RbSnSb (R3m) by PET-MAD-S 1.6 (machine-learned potential) (remark: without LO-TO splitting) => highest zone-center phonon frequency 167 cm⁻¹
rhombohedral VInO2 (R-3m, rhombohedral), +3% shear, axes [0001] and [1-100] by PET-OMat-S (machine-learned potential) (remark: without LO-TO splitting) => highest zone-center phonon frequency 523 cm⁻¹
tetragonal IrBa2O4 (I4/mmm, tetragonal), +0.5% isotropic strain within the (110) plane by HSE (remark: without LO-TO splitting) => highest zone-center phonon frequency 582 cm⁻¹
trigonal GaIn6LuN8 (P3m1, trigonal) by GGA-PBEsol (remark: without LO-TO splitting) => highest zone-center phonon frequency 645 cm⁻¹
rhombohedral Zn4Co2Mn (R-3m, rhombohedral), same cell size and shape as MnCo2Al4 by MACE-MPA-0 (machine-learned potential) (remark: doubtful: the cells may differ in a second way, such as a distortion that only some of them made, so their differences needn't come from the stated change; without LO-TO splitting) => highest zone-center phonon frequency 242 cm⁻¹
rhombohedral ordered CdS0.2Te0.8 (R3m, rhombohedral), uniaxial strain ∥ [1-100]: +1.6% by GGA-PBEsol (remark: without LO-TO splitting) => highest zone-center phonon frequency 265 cm⁻¹
hexagonal Sn2CGe (P6_3mc, hexagonal), -3.6% isotropic strain within the (10-10) plane by DFT-LDA (remark: without LO-TO splitting) => highest zone-center phonon frequency 589 cm⁻¹
CO2 (R-3c) by PET-OMAD-S+D3(BJ) (machine-learned potential) (remark: without LO-TO splitting) => highest zone-center phonon frequency 2380 cm⁻¹ [experiment: CO2 (alpha-CO2 (cubic), Pa-3): highest zone-centre phonon 2344 cm⁻¹ (film, 65 K, infrared transmission spectroscopy)]
SrCaSi (F-43m) by PBEsol0 (remark: without LO-TO splitting) => highest zone-center phonon frequency 210 cm⁻¹
hexagonal Fr6Se2IBr (P-6m2, hexagonal), -2% isotropic strain within the (0001) plane by r²SCAN (remark: without LO-TO splitting) => highest zone-center phonon frequency 143 cm⁻¹
orthorhombic ScNi (Cmcm, orthorhombic) by r²SCAN (remark: without LO-TO splitting) => highest zone-center phonon frequency 244 cm⁻¹
Ga4PN2Sb (P-4m2) by r²SCAN (remark: without LO-TO splitting) => highest zone-center phonon frequency 516 cm⁻¹
hexagonal CdTi4C2P (P-6m2, hexagonal) by GGA-PBEsol (remark: without LO-TO splitting) => highest zone-center phonon frequency 620 cm⁻¹
alpha-PbO2-type SnO2 (Pbcn, orthorhombic), +1.8% shear, axes [010] and [100] by r²SCAN (remark: without LO-TO splitting) => highest zone-center phonon frequency 745 cm⁻¹ [experiment: unstrained SnO2 (rutile, P42/mnm): highest zone-centre phonon 782 cm⁻¹ (single crystal, B2g, Raman active)]
rhombohedral Cr2Se3 (R-3c, rhombohedral) by GGA-PBEsol (remark: without LO-TO splitting) => highest zone-center phonon frequency 275 cm⁻¹
tetragonal AlMg2NaS4 (I-42m, tetragonal) by r²SCAN+D3(BJ) (remark: without LO-TO splitting) => highest zone-center phonon frequency 450 cm⁻¹